First-principles data

| Compound | Space group | Method | Average volume per atom [Å^3/atom] | measured |
|---|---|---|---|---|
| Cd2MgS3 | Cmc21 | HSE06 | 24.5 | - |
| CoHfGe | P-62m | r²SCAN | 15.2 | - |
| BiNiO(AsO4) | P-1 | r2SCAN+U | 13.1 | volume 12.98 Å³/atom (diffraction) |
| Na3AgSn2O6 | C2/m | r2SCANh | 12.3 | - |
| Ge3As2P | C2/m | r2SCAN+rVV10 | 22.8 | - |
| Ga2MgH2F6 | C2/m | r2SCAN+rVV10 | 11.1 | - |
| CeSrSi4 | I-4m2 | r²SCAN | 21.8 | - |
| RbAuS | Cmcm | r2SCAN+rVV10 | 28.8 | volume 29.63 Å³/atom (diffraction) |
| Be17Ca12O29 | F-43m | r²SCAN | 11.8 | volume 11.89 Å³/atom (diffraction) |
| IrLi4O4 | I4/m | r²SCAN | 10.4 | - |
| CdSnSb2 | I-42d | GGA-PBEsol | 34.2 | - |
| CdNaCl3 | Pnma | r2SCAN+rVV10 | 24.4 | - |